orthorhombic Dy2S3 (Pnma, no. 62) by BEEF-vdW → volume 22 Å3/atom; vs experiment: volume = 21.40 Å³/atom (diffraction)
inverse perovskite LiBaF3 by revPBE → volume 14 Å3/atom